{"formula": "WC-type CrC(112̄0) surface", "case": "film thickness 8.0 Å", "xc": "MACE-MPA-0 (machine-learned potential)", "surface energy [J/m2]": 2.8}
{"formula": "Ta₂W₂CN₃(100) surface", "sg": "#44", "case": "film thickness 4.4 Å", "xc": "DFT (PBEsol)", "electron work function [eV]": 4.3}
{"formula": "SnGeSeTe", "sg": "#160", "case": "neutral Sn_Ge, supercell size: 28 atoms", "xc": "DFT (PBEsol)", "calculated HOMO-LUMO energy gap ΔEHL [eV]": 0.182}
{"formula": "InGa₂Sb₂As(112̄0) surface", "sg": "#156", "case": "film thickness 8.6 Å", "xc": "DFT (PBEsol)", "mean NN distance [angstrom]": 2.587, "film thickness t from the outermost nuclear positions [angstrom]": 7.697, "shortest interatomic contact [angstrom]": 2.453}
{"formula": "HfZrTi₂O₈", "sg": "#25", "case": "neutral Oᵢ, supercell size: 48 atoms", "xc": "RPBE", "remark": "doubtful: the cells may differ in a second way, such as a distortion that only some of them made, so their differences needn't come from the stated change", "calculated largest gap near EF [eV]": 2.478, "calculated HOMO-LUMO energy gap ΔEHL [eV]": 2.478}
{"formula": "VOCl", "sg": "#59", "case": "2D sheet, 1 layer thick", "xc": "DFT (PBEsol)", "electron work function [eV]": 5.0}
{"formula": "B₂NP", "sg": "#8", "case": "neutral V_B (site 2 of 6), 24-site supercell, all Δμ = 0 relative to the elemental phases", "xc": "PET-OMat-S (machine-learned potential)", "E_f [eV]": 1.9}
{"formula": "BaSrBiCl", "sg": "P4/mmm", "case": "(110) surface, 13.2 Å film", "xc": "DFT (PBEsol)", "ionization energy [eV]": 3.3}
{"formula": "WMoSe₄", "sg": "#51", "case": "2D sheet, 4 monolayers", "xc": "PBE0@PBE", "calculated smallest direct gap [eV]": 2.327, "experiment": "bulk WMoSe4 (alloy, P63/mmc): smallest direct gap 1.56 eV (optical absorption at room temperature)"}
{"formula": "cubic Mn₃Ga", "sg": "#225", "case": "Ti_Mn (next to 8 Mn), 1-in-24 replacement", "xc": "DFT (PBE)", "remark": "not the ground state; doubtful", "substitution energy [eV]": -1.2}
{"formula": "SnO₂", "sg": "#181", "xc": "DFT (PBE)", "electron effective mass m* [mₑ]": 0.36, "experiment": "SnO2 (P42/mnm): electron mass 0.3 m_e (density-of-states)"}
{"formula": "tetragonal SiS₂", "sg": "#122", "xc": "HSE06@PBE", "calculated smallest direct gap [eV]": 4.410}